Q: What does hybrid DFT (HSE06) give for CaCu2C2 in Fddd, orthorhombic?
A: The average volume per atom is 12.5 A^3/atom.

Task: estimate the r²SCAN+rVV10 result for KAgZrF6 in P312.
Answer: calculated energy gap 3.75 eV

Q: What does hybrid DFT (HSE06) give for Ti2VRh9 in P-3m1, trigonal?
A: The average DOS within approximately ±0.4 eV of the Fermi level is 0.499 states/eV per atom, the maximum zone-centre vibrational frequency of the computational cell is 279.7 cm^-1 and the ΔE_mix vs. Pm-3m TiRh3 and Pm-3m VRh3 is -7.779 meV per atom.

Q: What does DFT (r2SCAN) give for HfNbMo2 in Pm, monoclinic (constrained to the TiNbMo2 lattice)?
A: The intrinsic resistivity at 300 K is 13.4 μΩ-cm.

Q: What does DFT-PBEsol give for MgAg2GeSe4 in I-42m, tetragonal?
A: The average volume per atom is 25.3 A^3/atom.

Task: estimate the hybrid DFT (HSE06) result for Ag4AuSn in C2 (-3.6% uniaxial strain along [001]).
Answer: average DOS within approximately ±0.2 eV of the Fermi level 0.233 states/eV per atom and applied uniaxial stress (σ > 0 for tension) -1.120 GPa

Q: What does PET-OMat-S+D3(BJ) (machine-learned potential) give for Mg4S2SeTe in Amm2?
A: The enthalpy of formation is -1.22 eV atom⁻¹.

Task: estimate the hybrid DFT (HSE06) result for Ba2CuPdGe6 in Amm2.
Answer: average DOS within approximately ±0.2 eV of the Fermi level 0.276 states/eV per atom

Q: What does rVV10 give for Te3SeO8 in Pm?
A: The enthalpy of formation is -1.00 eV atom⁻¹.

Task: estimate the r²SCAN+SOC result for TiTaMnNi in F-43m, cubic (+1% equibiaxial strain in (001)).
Answer: average DOS within approximately ±0.2 eV of the Fermi level 1.083 states/eV per atom, Fermi velocity averaged over the Fermi surface 2.728 10⁵ m/s, strain-induced change in total energy 2.228 meV per atom and average in-plane stress (tensile positive) 2.617 GPa

Q: What does GFN1-xTB (tight binding) give for ScAl4P5 in I-4, tetragonal?
A: The average volume per atom is 21.4 A^3/atom.

Q: What does HSE06+D3 give for Li2TiI6 in R-3, rhombohedral (constrained to the Li2HfI6 lattice)?
A: The softest optical mode frequency at q = 0 (negative if unstable) is 42.88 cm^-1.

Task: estimate the HSE06+D3 result for ordered In0.25Ga0.75Te0.75S0.25 in P3m1, trigonal (at a pressure of 0.5 GPa).
Answer: softest optical mode frequency at q = 0 (negative if unstable) 17.55 cm^-1

Q: What does DFT (r2SCAN) give for Nb2TiSiC4 in P3m1, trigonal?
A: The enthalpy of formation is -0.14 eV atom⁻¹.

Task: estimate the DFT (r2SCAN) result for eta-AuSn4 in Ccce, orthorhombic (+3% strain applied along the [100] axis).
Answer: average volume per atom 25.7 A^3/atom
In experiments on unstrained AuSn4 (Aea2), the volume is 24.84 Å³/atom (diffraction).

Q: What does DFT (r2SCAN) give for RbHS (rubidium hydrogen sulfide) in P21/m, monoclinic ((010) biaxial strain, ε∥ = +1.5%, ε⊥ = 0)?
A: The static εr is 6.1.

Q: What does DFT (r2SCAN) give for TaPt in R-3m, rhombohedral?
A: The average DOS within approximately ±0.2 eV of the Fermi level is 0.718 states/eV per atom, the Fermi velocity averaged over the Fermi surface is 5.810 10⁵ m/s, the polarization-averaged intraband plasma energy is 6.926 eV, the intraband plasma frequency ωp (E ∥ ab) is 7.736 eV, the c-axis Drude plasma frequency is 4.920 eV and the directionally averaged resistivity–mean free path product is 7.453 10⁻¹⁶ Ω m².

Task: estimate the DFT-PBEsol result for IrNi2ZnB in P4/mmm, tetragonal.
Answer: average DOS within approximately ±0.2 eV of the Fermi level 0.253 states/eV per atom, Voigt–Reuss–Hill shear modulus 90.23 GPa, Hill-averaged Young's modulus 237.4 GPa, C11 394.9 GPa, C12 108.2 GPa and C13 103.4 GPa

Task: estimate the DFT-PBEsol result for ZnMoS4 in P2/c.
Answer: ρ_calc 4.002 g/cm^3, mean nearest-neighbor separation 2.271 Å, lattice parameter a 5.496 Å, cell length b 7.735 Å, c-axis lattice parameter 5.677 Å and angle β between the conventional lattice vectors a and c 95.37 deg

Task: estimate the DFT-PBEsol result for CaPAs in P21/m.
Answer: maximum zone-centre vibrational frequency of the computational cell 394.3 cm^-1

Q: What does DFT (r2SCAN) give for Cd5ZnSTe5 in P3m1, trigonal?
A: The lattice parameter a is 4.497 Å, the c-axis lattice parameter is 22.20 Å, the ρ_calc is 5.542 g/cm^3 and the mean nearest-neighbor separation is 2.717 Å.

Q: What does DFT (LDA) give for KTl2Br3 in Immm, orthorhombic?
A: The average volume per atom is 33.2 A^3/atom.

Q: What does LDA (VWN) give for PdNiIn2 in Fm-3m, cubic?
A: The average DOS within approximately ±0.2 eV of the Fermi level is 0.410 states/eV per atom and the Fermi velocity averaged over the Fermi surface is 8.559 10⁵ m/s.

Q: What does TPSS give for ordered TiSi0.5Ge0.5 in Pmmm, orthorhombic?
A: The average DOS within approximately ±0.2 eV of the Fermi level is 0.590 states/eV per atom and the Fermi velocity averaged over the Fermi surface is 3.635 10⁵ m/s.

Q: What does HSEsol give for Cu2ZnSnSeTe3 in Cm, monoclinic (remark: doubtful)?
A: The calculated minimum direct band gap is 0.567 eV.

Q: What does PET-OMAD-S (machine-learned potential) give for HfZrAg10 in I4/mmm?
A: The Voigt–Reuss–Hill shear modulus is 36.88 GPa, the Hill-averaged Young's modulus is 99.36 GPa, the maximum zone-centre vibrational frequency of the computational cell is 208.1 cm^-1, the ΔE_mix vs. P4/mmm ZrAg5 and P4/mmm HfAg5 is 0.029 meV per atom, the νH is 0.347 and the polycrystalline longitudinal sound velocity is 3.828 km s⁻¹.

Q: What does MACE-MPA-0 (machine-learned potential) give for VRuPtAu in Pmmm (-1.5% biaxial strain in the (100) plane)?
A: The strain-induced change in total energy is 7.314 meV per atom and the average in-plane stress (tensile positive) is -5.452 GPa.

Task: estimate the DFT (LDA) result for ordered GeS0.5Te0.5Se in Cm, monoclinic (constrained to the Si2STeSe2 lattice).
Answer: softest optical mode frequency at q = 0 (negative if unstable) 54.48 cm^-1

Task: estimate the DFT (r2SCAN) result for LaHfNi2 in Amm2, orthorhombic.
Answer: average DOS within approximately ±0.2 eV of the Fermi level 0.722 states/eV per atom, Fermi velocity averaged over the Fermi surface 3.704 10⁵ m/s, polarization-averaged intraband plasma energy 4.106 eV and directionally averaged resistivity–mean free path product 12.57 10⁻¹⁶ Ω m²

Q: What does DFT (r2SCAN) give for ordered In0.25Al0.75P0.5As0.5 in R3m, rhombohedral (at a pressure of 2 GPa)?
A: The static εr is 10.4.

Task: estimate the PET-MAD-S 1.6 (machine-learned potential) result for MgNiTh2N4 in Pmm2, orthorhombic (shear strain of +1.5% between the [001] and [100] directions).
Answer: softest optical mode frequency at q = 0 (negative if unstable) 75.40 cm^-1

Q: What does hybrid DFT (HSE06) give for L12 AlCu3 (at a pressure of 3 GPa)?
A: The average volume per atom is 12.2 A^3/atom.